Calculated properties

According to DFT-PBEsol, Ag3AuS2 (0001) [R32, No. 155] (slab thickness = 11.0 Å) (remark: doubtful: it includes the strain energy of another functional's geometry) has a surface energy σ of 0.78 J/m2.
According to DFT-r2SCAN, the point defect Cu_Ni (9-fold site) in YNiAl [P31m, No. 157] (substituted fraction x = 1/9) (remark: doubtful: the k-mesh, or the interpolation on it, may be too coarse) has an a of 7.052 Å and a cell parameter along the c axis of 3.795 Å.
At the DFT-r2SCAN level, TiTaAl4 (010) [Amm2, No. 38] (slab thickness = 3.9 Å) (remark: doubtful: it includes the strain energy of another functional's geometry) shows a surface energy σ of 1.95 J/m2.
According to MACE-MPA-0 (machine-learned potential), Ru2Ni [P-3m1, No. 164] has a cell volume per atom of 13.2 A^3/atom.
According to MACE-MPA-0 (machine-learned potential), the point defect V_B^0 (site 2 of 3) in FeAl2B6 [C2/m, No. 12] (27-atom simulation cell, with respect to the elemental phases) has an E_f of 1.16 eV.
At the DFT (LDA) level, MnP-type PtGe (001) [Pnma, No. 62] (slab thickness = 12.1 Å) shows an average nearest-neighbor distance of 2.463 Å, a distance between the top and bottom atomic planes of the slab of 11.20 Å and a shortest interatomic distance of 2.425 Å.
According to rev-vdW-DF2, a nanosheet of NbSSe [P6_3mc, No. 186] (1-layer-thick film) has an electronic density of states near the Fermi level (within about 0.2 eV) of 0.940 states/eV per atom.
At the DFT-PBEsol level, ordered TaAs0.5P0.5 [Imm2, No. 44] shows an electronic density of states near the Fermi level (within about 0.2 eV) of 0.135 states/eV per atom, a modulus of rigidity (Hill average) of 113.5 GPa and an aggregate Young's modulus Y (VRH) of 287.4 GPa.
At the HSE06@PBE level, wurtzite AlP [P6_3mc, No. 186] shows a theoretical electronic band gap of 2.68 eV. Measurements on AlP (F-43m) find a band gap of 2.5 eV.
According to DFT-r2SCAN, W3MoGeSi7 [Pmm2, No. 25] has an a of 3.225 Å, a b lattice parameter of 6.455 Å and a cell parameter along the c axis of 7.852 Å.
At the DFT-PBEsol level, Al substituting for Si in GeSiO4 [Cmmm] (1 in 4) shows a ΔE_sub of 0.98 eV.
According to DFT-PBE, a (110) slab of V2CB (roughly 8 Å in thickness, a {100} face of the cubic parent, outermost vanadium substituted with titanium) has an average nearest-neighbor distance of 2.094 Å, a z_max − z_min of the atomic positions of 6.627 Å and a nearest-neighbor distance between a substituted site and the rest of the film of 2.084 Å.
At the DFT-r2SCAN level, the point defect V_Y^0 in GdYSb2 [R-3m, No. 166] (28-atom supercell) shows an electronic density of states near the Fermi level (within about 0.4 eV) of 0.320 states/eV per atom, a spin polarisation near the Fermi level of -2.60 %, a total spin magnetic moment of the cell of 48.94 μB and a largest single-site spin moment (m_max) of 7.064 μB.
According to PET-OMAD-S (machine-learned potential), a sheet of Hf2Pt2Se3STe4 (remark: doubtful: the cells may differ in a second way, such as a distortion that only some of them made, so their differences needn't come from the stated change) has a ΔE_mix vs. isostructural 2D HfPtS2Te2 and 2D HfPtSe2Te2 of -0.631 meV/atom.
At the PBEsol+D3(BJ) level, a nanosheet of ordered GaSe0.625S0.375 shows a directional harmonic mean hole mass ⟨1/mh*⟩⁻¹ of 3.554 m0.
According to DFT-PBEsol, the (100) surface of Zr3Ti2N5 [C2/m] (3.5 Å film) has a theoretical electronic band gap of 0.00 eV.
At the HSE03 level, the point defect P_S (site 4 of 5) in Mg3Zn3S5Se [P3m1, No. 156] (dopant: P, 20%) (remark: doubtful) shows a total spin magnetic moment of the cell of 0.000 μB and a largest single-site spin moment (m_max) of 0.000 μB.
At the HSE03 level, Mn substituting for Cd in wurtzite CdTe [P63mc] (under +1.6% of biaxial strain in the (0001) plane, 25% Mn) shows a theoretical largest energy gap near the Fermi level of 1.352 eV, a theoretical highest occupied to lowest unoccupied eigenvalue gap of 1.352 eV, a total spin magnetic moment of the cell of 5 μB and a largest single-site spin moment (m_max) of 4.494 μB. When CdTe (P63mc) is measured, the band gap is 1.47 eV (film, UV-Vis absorption).
According to DFT-PBE, θ-Al2O3 [C2/m] has an enthalpy of formation of -3.01 eV per atom. In experiments on Al2O3 (rhombohedral, R-3c), the formation enthalpy is -1675.7 kJ/mol (298 K).
According to DFT-PBEsol, NbReSi (10-10) [P-62m, No. 189] (slab thickness = 11.8 Å) has a workfunction of 4.56 eV.
At the DFT-PBEsol level, the point defect V_Si^0 (site 1 of 3) in ordered Si1.5Ge1.5N4 [Pm, No. 6] (28-atom supercell) shows an average outward displacement of the defect's nearest neighbors of 0.056 Å and a maximum displacement of a host atom from its unrelaxed position of 0.241 Å.
According to revPBE+D3(BJ), GaAl5Sb6 [Pm, No. 6] has a theoretical largest energy gap near the Fermi level of 0.926 eV and a theoretical highest occupied to lowest unoccupied eigenvalue gap of 0.926 eV.
At the DFT-PBEsol level, α-MoSi2 (001) [I4/mmm, No. 139] (slab thickness = 15.6 Å) shows a workfunction of 4.49 eV. As measured, MoSi2 (I4/mmm) has a work function of 4.73 eV.
At the WC level, ordered Zr0.5Ti0.5Si2 (110) [F222, No. 22] (slab thickness = 4.3 Å) shows a workfunction of 3.35 eV.
According to EAM (force field), ordered Zr0.5Ti0.5W6 [Cmmm, No. 65] has a modulus of rigidity (Hill average) of 126.5 GPa, an aggregate Young's modulus Y (VRH) of 327.3 GPa, a maximum zone-centre phonon frequency ω_max of the modelled cell of 355.6 cm-1, an energy of mixing ΔE_mix (reference states: TiW6 and ZrW6, both in space group Fmmm) of -20.94 meV/atom, a polycrystalline Poisson's ratio ν (Hill average) of 0.294 and a longitudinal acoustic velocity (polycrystalline average) of 5.033 km s⁻¹.
According to DFT (LDA), PbSi9 (11-20) [R3m, No. 160] (slab thickness = 7.9 Å) has a workfunction of 4.75 eV.
According to r2SCAN+rVV10+SOC, Zr5AuSn3 [P6_3/mcm, No. 193] has a cell volume per atom of 21.6 A^3/atom.
According to DFT-PBEsol, the point defect I_Te in Cd5S3SeTe [R3m, No. 160] (substituted fraction x = 1/4) has an a of 4.251 Å, a cell parameter along the c axis of 52.55 Å, a ⟨d⟩ from the doped site to its 4 NNs of 2.973 Å and a relative change in volume per atom of 1.152 %.
At the SCAN level, rhombohedral GeTe (11-20) (slab thickness = 16.9 Å) (remark: doubtful: it includes the strain energy of another functional's geometry) shows a surface energy σ of 0.36 J/m2.
At the DFT-r2SCAN level, the point defect Sb_Ge (site 2 of 4) in Si8CGe7 [Amm2, No. 38] (dopant: Sb, 14.3%) shows an electronic density of states near the Fermi level (within about 0.4 eV) of 0.144 states/eV per atom.
According to DFT-PBE, a neutral Ge vacancy in Si4GeC3 [P-43m] (32-atom cell) has an average outward displacement of the defect's nearest neighbors of -0.119 Å and a maximum displacement of a host atom from its unrelaxed position of 0.119 Å.
According to WC, N substituting for O in CuO [P42/mmc] (1 in 16) (remark: doubtful: it includes the strain energy of another functional's geometry) has a ΔE_sub of 2.24 eV.